DFT results

CoBr2 (space group P-3m1)
functional: PBE0
calculated band gap: 4.3 eV
experiment: CoBr2 (P-3m1): band gap 3.0 eV (film, 1 layer, scanning tunnelling spectroscopy)

inverse spinel In<sub>2</sub>MgS<sub>4</sub> (space group Imma)
functional: optB86b-vdW
energy of formation: -0.9 eV/atom

rutile SnO<sub>2</sub> (space group P4<sub>2</sub>/mnm)
functional: r²SCAN0
electronic permittivity: 3.65
experiment: electronic permittivity 3.92 (rutile, low temperature)

TbB4 (space group P4/mbm)
functional: AM05
energy of formation: -0.6 eV/atom

scheelite-type MoBaO<sub>4</sub> (space group I4<sub>1</sub>/a)
functional: rVV10
isotropic shear modulus: 26.0 GPa
isotropic Young's modulus: 69.0 GPa
isotropic Poisson's ratio: 0.325
elastic constant C11: 98.9 GPa
elastic constant C12: 59.2 GPa
elastic constant C13: 47.7 GPa

Lu (space group P6<sub>3</sub>/mmc)
functional: r2SCAN
lattice constant a: 3.475 Å
lattice constant c: 5.603 Å
experiment: a = 3.51 Å (hexagonal)

Li<sub>2</sub>WO<sub>6</sub>Te (space group P2<sub>1</sub>/c)
functional: optB86b-vdW
volume: 12 Å³/atom
experiment: volume 12.21 Å³/atom (293 K, diffraction)

cotunnite (PbCl<sub>2</sub>)
functional: PET-OMATPES (a learned potential that was trained on r²SCAN), at its own relaxed structure and not DFT's
volume: 27 Å³/atom
experiment: volume 25.91 Å³/atom (diffraction)

TeCl<sub>4</sub> (space group C2/c)
functional: PBEsol
lattice constant a: 17.648 Å
lattice constant b: 10.708 Å
lattice constant c: 15.751 Å
cell angle β: 116.11 degrees

monoclinic Ga<sub>2</sub>Se<sub>3</sub>
functional: rVV10
volume: 26 Å³/atom
experiment: volume 24.56 Å³/atom (diffraction)

Ti<sub>6</sub>Na<sub>2</sub>O<sub>13</sub> (space group C2/m)
functional: revTPSS
lattice constant a: 15.176 Å
lattice constant b: 3.761 Å
lattice constant c: 9.196 Å
cell angle β: 98.80 degrees

InI (space group Cmcm)
functional: B3LYP
remark: it relaxed far from the starting structure
energy of formation: -0.7 eV/atom
experiment: formation enthalpy -116.3 kJ/mol (298 K)